First-principles data

r²SCAN gives In4Mg2CaSr (R-3m, #166) a bulk elastic modulus of 34 GPa.
In the lab, LiBH4 (Pnma) shows a bulk modulus of 14.5 GPa. r²SCAN predicts that LiBH4 (Pnma, #62) has a bulk elastic modulus of 15 GPa.
r²SCAN predicts that VHfSi (P4/nmm, #129) has a bulk elastic modulus of 172 GPa.
r²SCAN predicts that Pd5Ir (Cmmm, #65) has a bulk elastic modulus of 201 GPa.
r²SCAN gives TiRhSr2O6 (Fm-3m, #225) a bulk elastic modulus of 189 GPa.
r²SCAN predicts that AlMn8Nb2Ta (P3m1, #156) has a bulk elastic modulus of 98 GPa.
r²SCAN gives SnAlCu2Se4 (I-42m, #121) a bulk elastic modulus of 60 GPa.
r2SCAN+U gives Ni2Fe3Sn(PO4)6 (R3) a bulk elastic modulus of 130 GPa.